DFT results

BaCrSb2 (space group I4/mmm) by PBEsol => lattice parameter along the a axis 4.321 Å, cell length c 24.64 Å, mass density 6.248 g/cm³, average nearest-neighbor distance 2.986 Å, minimum distance from Sb to its nearest neighbors 2.698 Å, maximum first-shell bond length around antimony 3.056 Å
willemite-II Si3N4 (space group I-43d), at 15 GPa by r2SCAN => lattice parameter along the a axis 6.335 Å, mass density 3.665 g/cm³, average nearest-neighbor distance 1.716 Å; vs measured: Si3N4 (β, P63/m) at ambient pressure: density 3.187 g/cm³ (calculated from lattice constants)
monoclinic Sn3PtSe8 (space group C2/m, #12) by rev-vdW-DF2 => lattice parameter along the a axis 11.77 Å, cell parameter along the b axis 7.669 Å, cell length c 6.649 Å, mass density 6.546 g/cm³, average nearest-neighbor distance 2.617 Å, lattice parameter β (conventional cell) 90.08 °
GeSi5 (space group C2/m), -1.5% uniaxial strain along [001] by PBEsol => lattice parameter along the a axis 6.694 Å, cell parameter along the b axis 11.60 Å, cell length c 6.279 Å, mass density 2.903 g/cm³, average nearest-neighbor distance 2.351 Å, minimum distance from Ge to its nearest neighbors 2.389 Å
trigonal Cu2ScGaO4 (space group P-3m1, #164), 3 GPa by PBEsol => lattice parameter along the a axis 3.065 Å, cell length c 11.37 Å, mass density 5.491 g/cm³, average nearest-neighbor distance 1.875 Å, average nearest-neighbor distance at the 6-coordinate Sc site 2.067 Å
tetragonal Ti2Ta2NbCo5 (space group P4/mmm, #123), +1.5% biaxial strain parallel to (110) by PBEsol => lattice parameter along the a axis 2.807 Å, cell length c 16.92 Å, mass density 10.53 g/cm³, average nearest-neighbor distance 2.544 Å, minimum distance from Co to its nearest neighbors 2.459 Å, strain along the (110) plane normal -2.252 %
tetragonal SrSbP (space group P4/nmm, #129), +2.4% biaxial strain parallel to (001) by r2SCAN => lattice parameter along the a axis 4.552 Å, cell length c 8.785 Å, mass density 4.384 g/cm³, average nearest-neighbor distance 2.645 Å, minimum distance from Sr to its nearest neighbors 3.020 Å, maximum first-shell bond length around strontium 3.308 Å
tetragonal LuBi2O4Cl (space group P4/mmm, #123), -1.5% biaxial strain parallel to (001) by PBE => lattice parameter along the a axis 3.797 Å, cell length c 9.133 Å, mass density 8.731 g/cm³, average nearest-neighbor distance 2.384 Å, minimum distance from Lu to its nearest neighbors 2.327 Å, maximum first-shell bond length around lutetium 2.327 Å; vs measured: unstrained LuBi2O4Cl (P4/mmm): a = 3.823, c = 8.856 Å (powder X-ray diffraction)